{"formula": "Rh/Co3/Cu1/Ag1 at +0.5% strain", "xc": "spin-polarised PBEsol", "work function Φ [eV]": 4.62, "W_sep of the cap [J/m^2]": 3.80}
{"formula": "strained Pt/Os(0001) (−2%) at T = 285 °C", "xc": "RPBE", "d-band center relative to the Fermi level [eV]": -2.65, "minimum energy change for swapping with a second-layer atom [eV]": 1.21, "Ead of CO [eV]": -0.733}
{"formula": "Hf2Sn2N", "sg": "P-3m1", "case": "(0001) surface", "xc": "r²SCAN", "specific surface energy [J/m^2]": 0.13}
{"formula": "LiBr·H2O", "sg": "No. 63", "xc": "r²SCAN", "volume per atom [Å^3/atom]": 12.7, "lab value": "volume 12.80 Å³/atom (diffraction)"}
{"formula": "intermetallic DyZrGa6", "sg": "No. 225", "case": "H_{i}", "xc": "BEEF-vdW", "remark": "4f moments left out", "binding energy (BE) of one additional H atom [eV]": -1.01, "lattice volume expansion due to a single hydrogen interstitial [Å3]": 6.0, "change in the cell's net magnetic moment due to a single hydrogen interstitial [μB]": 0.00}
{"formula": "Er4Cu(PO3)(C2O4)2(HPO3)3·8H2O", "sg": "No. 1", "xc": "HSE", "remark": "4f levels left out", "calculated energy band gap [eV]": 2.72}
{"formula": "V3AlH", "sg": "Pm-3m", "xc": "r2SCAN+rVV10", "magnetization M [Bohr magnetons per atom]": 0.00}
{"formula": "Si: silicon with 2 C, 1 Ge and 1 H added, and 1 Si removed, in charge state −1, structure fd0318", "xc": "r²SCAN", "ΔE vs. initial structure [eV]": -1.76}
{"formula": "Hf2TaSe2S4", "sg": "No. 166", "xc": "r²SCAN", "volume per atom [Å^3/atom]": 23.5}
{"formula": "BMe(SC(C)(C)C)(SC(C)C), 150 °C", "xc": "B3LYP-D3(BJ) saddle energies with OrbMol vibrations in transition-state theory", "base-10 logarithm of the selectivity for oxide": 0.12}
{"formula": "Au/GaP(110) interface with an interlayer of H", "xc": "PBEsol line-up and work functions (HSE06 valence edge cancels)", "index of interface behaviour S": 0.45}
{"formula": "Zr2ON2", "sg": "No. 45", "xc": "r²SCAN", "volume per atom [Å^3/atom]": 13.1}
{"formula": "indium telluride In2Te3", "sg": "No. 9", "xc": "HSE", "calculated Eg (direct) [eV]": 1.31, "lab value": "In2Te3 (F-43m): smallest direct gap 1.14 eV (298 K)"}
{"formula": "barium nickel phosphide Ba2NiP", "sg": "No. 38", "xc": "r²SCAN", "volume per atom [Å^3/atom]": 27.7}
{"formula": "copper–niobium alloy (Nb content: 0.4%, grain size: 30 nm, boundary type: Σ5(310))", "xc": "GGA-PBE", "host-metal activation energy in the covered boundary [eV]": 1.41, "segregation energy ΔE_seg [eV]": -1.40}
{"formula": "Ti5(CN2)N5", "sg": "No. 123", "xc": "r²SCAN", "magnetization M [Bohr magnetons per atom]": 0.00}
{"formula": "intermetallic YCoSn", "sg": "No. 62", "case": "spin-unpolarized", "xc": "r²SCAN", "ρ [g/cm^3]": 7.34, "cohesive energy [eV per atom]": 4.46, "D(EF) [per eV per atom]": 0.626}
{"formula": "lutetium telluride Lu2Te3", "sg": "No. 36", "xc": "r2SCAN+rVV10", "ρ [g/cm^3]": 7.45, "energy relative to competing phases [meV atom⁻¹]": 6, "cohesive energy [eV per atom]": 4.88, "lab value": "Lu2Te3 (Fddd): density 7.8 g/cm³"}
{"formula": "intermetallic PdBi(10-12) surface", "sg": "No. 194", "xc": "GGA-PBE", "workfunction [eV]": 4.36}
{"formula": "HfIrPd2", "sg": "P4/mmm", "xc": "r²SCAN", "magnetization M [Bohr magnetons per atom]": 0.00}
{"formula": "NaBi3O4Br2", "sg": "No. 38", "xc": "DD-r2SCANH with spin-orbit coupling", "difference between the lowest direct and fundamental band gaps (E_dir − Eg) in DD-r2SCANH [eV]": 0.62}
{"formula": "Pt3Sn/Re/Pt(111) system at a strain of −2% and a temperature of 150 °C", "xc": "VASP (RPBE)", "d-band center relative to the Fermi level [eV]": -2.79, "minimum energy change for swapping with a second-layer atom [eV]": 0.64, "Ead of CO [eV]": -0.569, "ν(C–O) of atop CO [1/cm]": 2059, "θ(CO) [ML]": 0.00}
{"formula": "potassium lithium zinc oxide KLiZnO2", "sg": "No. 12", "xc": "HSE06+D3", "volume per atom [Å^3/atom]": 12.7}
{"formula": "tetragonal BaO2", "xc": "r²SCAN", "calculated energy band gap [eV]": 2.69}
{"formula": "Cd-doped Cu (dilute limit, −0.8 GPa, 445 °C)", "xc": "PBEsol barriers and modes in the five-frequency model", "remark": "positive pressure is hydrostatic tension", "log10 of the solute diffusion coefficient in cm²/s": -15.87}
{"formula": "cesium palladium chloride Cs2PdCl4", "sg": "No. 139", "xc": "r2SCAN+rVV10", "magnetization M [Bohr magnetons per atom]": 0.00}
{"formula": "ordered Ta0.5Nb0.5C", "sg": "No. 123", "xc": "r²SCAN", "E_f [eV per atom]": -0.66}
{"formula": "intermetallic SrAgBi", "sg": "No. 194", "xc": "r2SCAN+rVV10", "magnetization M [Bohr magnetons per atom]": 0.00}
{"formula": "Al23O27N5", "sg": "No. 160", "xc": "HSE", "calculated Eg (direct) [eV]": 5.79, "lab value": "Al23O27N5 (spinel, Fd-3m): band gap 6.2 eV"}
{"formula": "intermetallic NiRhIr2", "sg": "No. 119", "xc": "r²SCAN", "volume per atom [Å^3/atom]": 13.3}
{"formula": "TlSc2AsS2", "sg": "No. 164", "xc": "r²SCAN", "ρ [g/cm^3]": 5.34, "energy relative to competing phases [meV atom⁻¹]": 7, "cohesive energy [eV per atom]": 4.74}
{"formula": "NbN on nitride planes Al·Al·Al·Al·Al·Al·Al·In·Al·Al·Al·Al on GaN at −0.3% strain", "xc": "GGA-PBEsol", "remark": "planes in order from the GaN", "2DEG sheet density [10¹²/cm²]": 11.5, "smallest buckling of any nitride plane [Å]": 0.57, "depth of the 2DEG [Å]": 13.4, "sub-band splitting [eV]": 0.321}